Computed values

* Ag2Cd (space group R-3m): PBEsol phonon-limited basal-plane resistivity at 300 K 4.025 micro-ohm cm, phonon-limited electrical resistivity ρc at 300 K 3.333 micro-ohm cm, total EPC strength λ 0.226, electronic MFP λe (T = 300 K) 28.46 nm
* C3Ta2Ti (space group P-3m1): PBEsol phonon-limited basal-plane resistivity at 300 K 15.82 micro-ohm cm, phonon-limited electrical resistivity ρc at 300 K 14.92 micro-ohm cm, total EPC strength λ 0.576, electronic MFP λe (T = 300 K) 5.796 nm
* MoTi2 (space group P-3m1): PBEsol phonon-limited basal-plane resistivity at 300 K 60.48 micro-ohm cm, phonon-limited electrical resistivity ρc at 300 K 23.99 micro-ohm cm, total EPC strength λ 0.903, electronic MFP λe (T = 300 K) 2.242 nm
* AuIn2 (space group Fm-3m), +1.6% biaxial strain in the (001) plane, other dimensions held: r2SCAN phonon-limited basal-plane resistivity at 300 K 8.992 micro-ohm cm, phonon-limited electrical resistivity ρc at 300 K 9.317 micro-ohm cm, total EPC strength λ 0.456, electronic MFP λe (T = 300 K) 13.33 nm; vs lab value: unstrained AuIn2 (Fm-3m): resistivity 6.3 μΩ cm (273 K)
* GeTiY (space group P4/nmm): PBEsol phonon-limited basal-plane resistivity at 300 K 46.52 micro-ohm cm, phonon-limited electrical resistivity ρc at 300 K 136.0 micro-ohm cm, total EPC strength λ 0.328, electronic MFP λe (T = 300 K) 3.435 nm
* AlCTi2 MAX phase, +1.5% biaxial strain in the (0001) plane: r2SCAN phonon-limited basal-plane resistivity at 300 K 8.986 micro-ohm cm, phonon-limited electrical resistivity ρc at 300 K 33.66 micro-ohm cm, total EPC strength λ 0.167, electronic MFP λe (T = 300 K) 14.84 nm; vs lab value: unstrained AlCTi2 (P63/mmc): resistivity 22.6 μΩ cm (298 K, electrical conductivity)
* rock-salt ZrC (space group Fm-3m), +0.75% biaxial strain in the (001) plane: PBEsol phonon-limited basal-plane resistivity at 300 K 17.37 micro-ohm cm, phonon-limited electrical resistivity ρc at 300 K 16.63 micro-ohm cm, total EPC strength λ 0.178, electronic MFP λe (T = 300 K) 20.83 nm; vs lab value: unstrained ZrC (Fm-3m): resistivity 63 μΩ cm (298 K); unstrained ZrC (cubic (A1), Fm-3m): resistivity 42 μΩ cm
* anti-NiAs-type niobium mononitride, +2.4% biaxial strain in the (0001) plane, other dimensions held: PBEsol phonon-limited basal-plane resistivity at 300 K 18.78 micro-ohm cm, phonon-limited electrical resistivity ρc at 300 K 14.99 micro-ohm cm, total EPC strength λ 0.220, electronic MFP λe (T = 300 K) 12.58 nm; vs lab value: unstrained NbN (fcc, Fm-3m): resistivity 78 μΩ cm; unstrained NbN (phase not stated): resistivity 58 μΩ cm, electron–phonon coupling constant 0.95 (femtosecond pump-probe reflectivity)
* C3Ta2Zr (space group P-3m1): PBEsol phonon-limited basal-plane resistivity at 300 K 17.61 micro-ohm cm, phonon-limited electrical resistivity ρc at 300 K 16.26 micro-ohm cm, total EPC strength λ 0.582, electronic MFP λe (T = 300 K) 6.063 nm
* L10 PdZn (space group P4/mmm): r2SCAN phonon-limited basal-plane resistivity at 300 K 5.038 micro-ohm cm, phonon-limited electrical resistivity ρc at 300 K 2.775 micro-ohm cm, total EPC strength λ 0.179, electronic MFP λe (T = 300 K) 30.34 nm
* AlCNTi (space group R3m): PBEsol (remark: doubtful) phonon-limited basal-plane resistivity at 300 K 104.9 micro-ohm cm, phonon-limited electrical resistivity ρc at 300 K 72.76 micro-ohm cm, total EPC strength λ 0.300, electronic MFP λe (T = 300 K) 8.447 nm
* Au2Na (space group P6/mmm): PBEsol phonon-limited basal-plane resistivity at 300 K 5.218 micro-ohm cm, phonon-limited electrical resistivity ρc at 300 K 2.314 micro-ohm cm, total EPC strength λ 0.186, electronic MFP λe (T = 300 K) 31.18 nm
* rutile iridium dioxide, at 3 GPa: PBEsol phonon-limited basal-plane resistivity at 300 K 6.728 micro-ohm cm, phonon-limited electrical resistivity ρc at 300 K 10.94 micro-ohm cm, total EPC strength λ 0.155, electronic MFP λe (T = 300 K) 16.73 nm; vs lab value: IrO2 (rutile, P42/mnm) at ambient pressure: resistivity 28 μΩ cm (single crystal, in the basal plane, 300 K, resistivity), resistivity 49 μΩ cm (single crystal, along c, 300 K, resistivity)
* N2NbZr (space group P-6m2): PBEsol phonon-limited basal-plane resistivity at 300 K 31.94 micro-ohm cm, phonon-limited electrical resistivity ρc at 300 K 15.50 micro-ohm cm, total EPC strength λ 0.432, electronic MFP λe (T = 300 K) 6.134 nm
* Rb (space group Im-3m), +0.8% biaxial strain in the (001) plane: PBEsol (remark: doubtful: the k-mesh, or the interpolation on it, may be too coarse) phonon-limited basal-plane resistivity at 300 K 13.63 micro-ohm cm, phonon-limited electrical resistivity ρc at 300 K 14.50 micro-ohm cm, total EPC strength λ 0.167, electronic MFP λe (T = 300 K) 18.83 nm; vs lab value: unstrained Rb (bcc, Im-3m): resistivity 13.1 μΩ cm (298 K), resistivity 12.5 μΩ cm (293 K)
* hexagonal close-packed magnesium metal, +3% biaxial strain in the (0001) plane: r2SCAN phonon-limited basal-plane resistivity at 300 K 4.715 micro-ohm cm, phonon-limited electrical resistivity ρc at 300 K 4.720 micro-ohm cm, total EPC strength λ 0.260, electronic MFP λe (T = 300 K) 24.29 nm; vs lab value: unstrained Mg (P63/mmc): resistivity 3.77 μΩ cm (single crystal, along c, 291 K); unstrained Mg (hcp, P63/mmc): electron–phonon coupling constant 0.29 (tunnelling, proximity tunnel effect); unstrained Mg (hexagonal, P63/mmc): resistivity 4.5 μΩ cm (single crystal, in the basal plane, 298 K)
* HfN2Ti (space group P4/mmm), 1 + 1 superlattice: r2SCAN phonon-limited basal-plane resistivity at 300 K 26.60 micro-ohm cm, phonon-limited electrical resistivity ρc at 300 K 20.90 micro-ohm cm, total EPC strength λ 1.071, electronic MFP λe (T = 300 K) 2.848 nm
* MoTaCN (space group P3m1): r2SCAN phonon-limited basal-plane resistivity at 300 K 38.00 micro-ohm cm, phonon-limited electrical resistivity ρc at 300 K 43.97 micro-ohm cm, total EPC strength λ 0.482, electronic MFP λe (T = 300 K) 5.272 nm
* beta-lithium aluminide, +1% biaxial strain in the (001) plane: PBEsol (remark: doubtful) phonon-limited basal-plane resistivity at 300 K 30.59 micro-ohm cm, phonon-limited electrical resistivity ρc at 300 K 37.96 micro-ohm cm; vs lab value: unstrained LiAl (NaTl type, Fd-3m): resistivity 10 μΩ cm (approximate value)
* AsBMo2 (space group P-6m2), on the lattice of Mo2AsP: r2SCAN phonon-limited basal-plane resistivity at 300 K 40.84 micro-ohm cm, phonon-limited electrical resistivity ρc at 300 K 57.37 micro-ohm cm, total EPC strength λ 0.534, electronic MFP λe (T = 300 K) 3.753 nm
* TiMoN (space group P3m1), on the lattice of TiMoC: r2SCAN phonon-limited basal-plane resistivity at 300 K 23.28 micro-ohm cm, phonon-limited electrical resistivity ρc at 300 K 19.61 micro-ohm cm, total EPC strength λ 0.489, electronic MFP λe (T = 300 K) 5.088 nm
* Ni2Si2Y (space group I4/mmm): PBEsol phonon-limited basal-plane resistivity at 300 K 21.15 micro-ohm cm, phonon-limited electrical resistivity ρc at 300 K 11.66 micro-ohm cm, total EPC strength λ 0.410, electronic MFP λe (T = 300 K) 7.152 nm
* TaNbMo (space group I4mm), on the lattice of TaWMo: PBEsol phonon-limited basal-plane resistivity at 300 K 7.383 micro-ohm cm, phonon-limited electrical resistivity ρc at 300 K 10.36 micro-ohm cm, total EPC strength λ 0.479, electronic MFP λe (T = 300 K) 8.422 nm
* Nb2CSn MAX phase (space group P63/mmc): PBEsol phonon-limited basal-plane resistivity at 300 K 12.19 micro-ohm cm, phonon-limited electrical resistivity ρc at 300 K 25.61 micro-ohm cm, total EPC strength λ 0.404, electronic MFP λe (T = 300 K) 7.807 nm; vs lab value: resistivity 58 μΩ cm (300 K), resistivity 57.7 μΩ cm (211 MAX phase, 300 K)
* Os (space group P63/mmc), at 1.5 GPa: r2SCAN phonon-limited basal-plane resistivity at 300 K 8.427 micro-ohm cm, phonon-limited electrical resistivity ρc at 300 K 5.593 micro-ohm cm, total EPC strength λ 0.433, electronic MFP λe (T = 300 K) 8.402 nm; vs lab value: Os (P63/mmc): electron–phonon coupling constant 0.382 (by McMillan's formula, from measured Tc and Debye temperature, Coulomb pseudopotential 0.122, McMillan equation); Os (P63/mmc) at ambient pressure: resistivity 9.09 μΩ cm (273 K, electrical conductivity); Os (hexagonal close packed, P63/mmc) at ambient pressure: resistivity 9.5 μΩ cm (293 K)
* sudburyite (palladium monoantimonide) (space group P6_3/mmc), +3% biaxial strain in the (0001) plane, other dimensions held: PBEsol phonon-limited basal-plane resistivity at 300 K 16.36 micro-ohm cm, phonon-limited electrical resistivity ρc at 300 K 20.28 micro-ohm cm, total EPC strength λ 0.629, electronic MFP λe (T = 300 K) 6.445 nm
* tetragonal diplatinum silicide, at 4 GPa: PBEsol phonon-limited basal-plane resistivity at 300 K 4.496 micro-ohm cm, phonon-limited electrical resistivity ρc at 300 K 3.352 micro-ohm cm, total EPC strength λ 0.263, electronic MFP λe (T = 300 K) 37.73 nm; vs lab value: Pt2Si (I4/mmm): resistivity 35.2 μΩ cm (film, 295 K, four-point probe)
* α-ditantalum carbide: PBEsol phonon-limited basal-plane resistivity at 300 K 15.96 micro-ohm cm, phonon-limited electrical resistivity ρc at 300 K 12.96 micro-ohm cm, total EPC strength λ 0.180, electronic MFP λe (T = 300 K) 17.77 nm; vs lab value: resistivity 49 μΩ cm (293 K)
* Pd (space group Fm-3m), +2.25% biaxial strain in the (001) plane: PBEsol phonon-limited basal-plane resistivity at 300 K 8.327 micro-ohm cm, phonon-limited electrical resistivity ρc at 300 K 8.945 micro-ohm cm, total EPC strength λ 0.371, electronic MFP λe (T = 300 K) 7.228 nm; vs lab value: unstrained Pd (Fm-3m): resistivity 10.54 μΩ cm (293 K); unstrained Pd (fcc, Fm-3m): resistivity 10.2 μΩ cm (298 K)
* CHfMoP (space group P3m1): r2SCAN phonon-limited basal-plane resistivity at 300 K 49.58 micro-ohm cm, phonon-limited electrical resistivity ρc at 300 K 419.9 micro-ohm cm, total EPC strength λ 0.580, electronic MFP λe (T = 300 K) 2.641 nm
* B2LaRh3 (space group P6/mmm): r2SCAN phonon-limited basal-plane resistivity at 300 K 70.84 micro-ohm cm, phonon-limited electrical resistivity ρc at 300 K 16.71 micro-ohm cm, total EPC strength λ 0.882, electronic MFP λe (T = 300 K) 4.445 nm; vs lab value: electron–phonon coupling constant 0.43 (hexagonal kagome-layered structure, by McMillan's formula, heat capacity with McMillan formula)
* MoP (space group P-6m2), at 16 GPa: r2SCAN phonon-limited basal-plane resistivity at 300 K 10.01 micro-ohm cm, phonon-limited electrical resistivity ρc at 300 K 7.316 micro-ohm cm, total EPC strength λ 0.263, electronic MFP λe (T = 300 K) 12.88 nm